DFT results

Q: What does SevenNet-0 (machine-learned potential) give for HgZnSeTe (space group P3m1)?
A: The cell volume per atom is 30 Å^3/atom.

Q: What does PBEsol give for Zr₂CN (space group P4/nmm)?
A: The density of states within about 0.4 eV of the Fermi energy is 0.225 states/eV per atom.

Task: estimate the LAK result for In₂GaAlAs₂P₂ (space group Pm) (4 + 4 superlattice).
Answer: calculated E_gap 1.5 eV

Q: What does SevenNet-l3i5+D3(BJ) (machine-learned potential) give for an ultrathin sheet of Bi₂Te₃ (two layers, parallel, Te over a deeper Te)?
A: The binding energy per unit area between the two layers is 0.449 J/m2.

Q: What does PBEsol give for Cu₆PdRhN₂ (space group P4/mmm) (1 + 1 superlattice) (remark: doubtful)?
A: The density of states within about 0.4 eV of the Fermi energy is 0.411 states/eV per atom.

Q: What does EAM (force field) give for NiAgCu₂ (space group P4/mmm)?
A: The VRH shear modulus G is 23.34 GPa, the modulus of elasticity (Hill average) is 65.48 GPa, the elastic stiffness constant C11 is 127.1 GPa, the elastic stiffness constant C12 is 98.91 GPa, the elastic stiffness constant C13 is 108.6 GPa and the elastic stiffness constant C33 is 121.9 GPa.

Task: estimate the PBE result for a sheet of GeSb2Te4 (two layers, parallel, Te over Te) (remark: doubtful).
Answer: work function Φ 4.2 eV

Task: estimate the LDA result for SbAsFeGaO₆ (space group R3) (1 + 1 superlattice) (remark: not the ground state).
Answer: conduction-band effective mass 1.45 mₑ

Q: What does PET-MAD-S 1.6 (machine-learned potential) give for In₂Ga₂P₂SbAs (space group P3m1) (2 + 2 superlattice)?
A: The cell volume per atom is 26 Å^3/atom.

Q: What does PBE give for an ultrathin sheet of PtSSe (two layers, turned 180°, Se over Pt) (remark: doubtful)?
A: The EA is 5.4 eV.

Task: estimate the SCAN result for Mg₃O₂S (space group P-3m1).
Answer: conduction-band effective mass 0.31 mₑ

Q: What does r2SCAN give for RuIr (space group P4/mmm) (1 + 1 superlattice)?
A: The density of states within about 0.4 eV of the Fermi energy is 0.892 states/eV per atom, the free-carrier plasma energy averaged over all directions is 10.03 eV, the basal-plane Drude plasma energy ħω_p is 10.08 eV, the c-axis unscreened plasma energy is 9.950 eV, the direction-averaged resistivity scaling figure of merit (ρ0λ) is 3.963 10⁻¹⁶ Ω m² and the product of resistivity and electron mean free path in the ab plane is 3.911 10⁻¹⁶ Ω m².

Task: estimate the PBEsol result for an ultrathin sheet of B₂CTe (two layers, turned 180°, B over Te) (remark: doubtful).
Answer: work function Φ 2.9 eV

Task: estimate the SevenNet-l3i5 (machine-learned potential) result for ZrHfO4 (space group Cmmm).
Answer: heat of formation -3.4 eV/atom

Task: estimate the r2SCAN result for an ultrathin sheet of PtSe₂ (two layers, turned 180°, Se over a deeper Se) (remark: doubtful).
Answer: ionization energy 5.2 eV

Q: What does PBE give for Ni2SeS (space group P-3m1) (4 + 4 superlattice)?
A: The mass per unit volume is 6.558 g/cc, the avg. NN distance rNN is 2.438 Å, the lattice parameter along the a axis is 3.569 Å, the lattice constant c is 20.97 Å, the mean interatomic distance between sulfur and its 6 nearest neighbouring atoms is 2.416 Å and the mean interatomic distance between selenium and its 6 nearest neighbouring atoms is 2.469 Å.

Task: estimate the HSE06@PBE result for a sheet of PtO2 (two layers, parallel, O over a deeper O).
Answer: ionization energy 8.1 eV

Q: What does r²SCAN+rVV10 give for an ultrathin sheet of WSeTe (two layers, turned 180°, Se over Te) (remark: doubtful)?
A: The ionization energy is 4.1 eV.

Task: estimate the PET-OMAD-S (machine-learned potential) result for In₂PAs (space group P-4m2).
Answer: VRH shear modulus G 28.07 GPa, modulus of elasticity (Hill average) 72.69 GPa, elastic stiffness constant C11 103.4 GPa, elastic stiffness constant C12 26.91 GPa, elastic stiffness constant C13 46.72 GPa and elastic stiffness constant C33 83.55 GPa

Task: estimate the SevenNet-0+D3(BJ) (machine-learned potential) result for SiS2-type BeBr₂.
Answer: cell volume per atom 26 Å^3/atom
When it is measured, the volume is 26.77 Å³/atom (diffraction).

Task: estimate the HSEsol result for ScGaInN₃ (space group Pm) (1 + 1 superlattice).
Answer: calculated E_gap 2.1 eV

Q: What does PW91 give for Be₄CuCd (space group F-43m) (remark: doubtful)?
A: The density of states within about 0.4 eV of the Fermi energy is 0.157 states/eV per atom.

Task: estimate the LDA (VWN) result for a sheet of VTe2 (two layers, turned 180°, Te over Te).
Answer: density of states within about 0.2 eV of the Fermi energy 0.836 states/eV per atom, spin polarization near EF -10.59 % and maximum local spin moment 0.308 μB

Q: What does PBE give for ScNbRu2 (space group Fm-3m)?
A: The density of states within about 0.4 eV of the Fermi energy is 0.292 states/eV per atom.